{"formula": "InSbV2O8", "sg": "P2", "case": "in the BiSbV2O8 lattice", "xc": "B3PW91", "computed direct band gap [eV]": 4.030}
{"formula": "Pt4Si", "sg": "I4/m", "xc": "HSE06", "computed energy gap [eV]": 0.00}
{"formula": "Mg5Se2STe2", "sg": "Cm", "xc": "PET-MAD-S 1.6 (machine-learned potential)", "shear sound speed (polycrystalline) [km s⁻¹]": 2.221, "θ_D from elastic constants [K]": 243.6}
{"formula": "SnHfV2S8", "sg": "P2/m", "case": "on the lattice of SnHfNb2S8", "xc": "rVV10", "remark": "without LO-TO splitting", "highest optical phonon frequency at Γ [cm⁻¹]": 319}
{"formula": "RuZr4", "sg": "I4/m", "xc": "r2SCAN", "atomic volume [A^3/atom]": 20.7}
{"formula": "Ba2SeS2", "sg": "C2/m", "xc": "AFQMC", "E_coh [eV/atom]": 4.348}
{"formula": "V4SiSnC2", "sg": "P-6m2", "case": "in the V4GaSnC2 lattice", "xc": "r2SCAN", "lowest zone-centre optic mode frequency (negative when imaginary) [cm⁻¹]": 79.65}
{"formula": "ZrHfN2O", "sg": "I4mm", "xc": "r2SCAN", "remark": "doubtful", "average electron effective mass [m_e]": 0.36}
{"formula": "Ti3Sn", "sg": "Cmcm", "xc": "r2SCAN", "a-axis lattice constant [angstrom]": 5.733, "lattice constant b [angstrom]": 10.49, "cell parameter along the c axis [angstrom]": 4.735, "calculated density [g cm⁻³]": 6.117, "mean NN distance [angstrom]": 2.818, "observed": "a = 5.87, b = 10.37, c = 4.76 Å (93 K, powder X-ray diffraction, on the paper's own axes); Ti3Sn (P63/mmc): density = 6 g/cm³"}
{"formula": "Cu4Si2S4TeSe", "sg": "Cm", "xc": "r2SCAN", "max. Γ phonon freq. (computed cell) [cm⁻¹]": 540.0, "excess enthalpy over a mechanical mixture of Imm2 Cu2SiS2Se and Imm2 Cu2SiS2Te [meV/atom]": 2.981}
{"formula": "PbTlYI6", "sg": "P312", "xc": "GW (G0W0 from HSE06)", "computed direct band gap [eV]": 4.726}
{"formula": "Al2GaInN4", "sg": "I-4", "case": "+3% equibiaxial strain in (001), other strain components zero", "xc": "r2SCAN", "remark": "without LO-TO splitting", "highest optical phonon frequency at Γ [cm⁻¹]": 665}
{"formula": "CuLiH", "sg": "P4/mmm", "case": "in the LiPdH lattice", "xc": "BEEF-vdW", "average DOS within approximately ±0.2 eV of the Fermi level [states/eV per atom]": 0.248, "Fermi velocity averaged over the Fermi surface [10⁵ m/s]": 8.092, "unscreened plasma energy averaged over polarisation directions [eV]": 6.605, "unscreened plasma energy in the basal plane [eV]": 6.955, "intraband plasma energy for polarisation parallel to the c axis [eV]": 5.842, "ρ × λ (directional average) [10⁻¹⁶ Ω m²]": 9.664}
{"formula": "CN6O", "sg": "Pnma", "case": "at 4 GPa", "xc": "r2SCAN+D3(BJ)", "longest N bond length in the first coordination shell [angstrom]": 1.391, "(V − V_0)/V_0 [%]": -16.94}
{"formula": "Ga4PAsSb2", "sg": "Pmm2", "case": "-0.75% strain applied along the [010] axis", "xc": "SevenNet-0+D3(BJ) (machine-learned potential)", "atomic volume [A^3/atom]": 24.6}
{"formula": "Al3GaInSb5", "sg": "Imm2", "xc": "BEEF-vdW", "enthalpy of formation [eV/atom]": -0.13}
{"formula": "Ga4SrO7", "sg": "C2/c", "case": "+0.75% strain applied along the [010] axis", "xc": "r2SCAN", "remark": "without LO-TO splitting", "highest optical phonon frequency at Γ [cm⁻¹]": 825}
{"formula": "WNbZr", "sg": "Imma", "xc": "r2SCAN", "atomic volume [A^3/atom]": 19.3}
{"formula": "K4CsH5", "sg": "C2/m", "case": "-1.5% equibiaxial strain in (001), other strain components zero", "xc": "sX-LDA", "computed energy gap [eV]": 3.18}
{"formula": "GaIn3N3Sb", "sg": "R3m", "xc": "MACE-MPA-0 (machine-learned potential)", "atomic volume [A^3/atom]": 18.7}
{"formula": "Sc2TeS", "sg": "P63/mmc", "case": "-3.6% biaxial strain in the (0001) plane", "xc": "OFR2", "atomic volume [A^3/atom]": 19.7}
{"formula": "SrNa2S2", "sg": "P-3m1", "xc": "WC", "average electron effective mass [m_e]": 0.27}
{"formula": "ScZn2SbO6", "sg": "R3", "xc": "r2SCAN+D3(BJ)-ATM", "hole effective mass (harmonic mean over directions) [m_e]": 3.721}
{"formula": "GaMoSb", "sg": "I4mm", "xc": "r2SCAN+D3(BJ)+SOC", "average DOS within approximately ±0.2 eV of the Fermi level [states/eV per atom]": 0.121}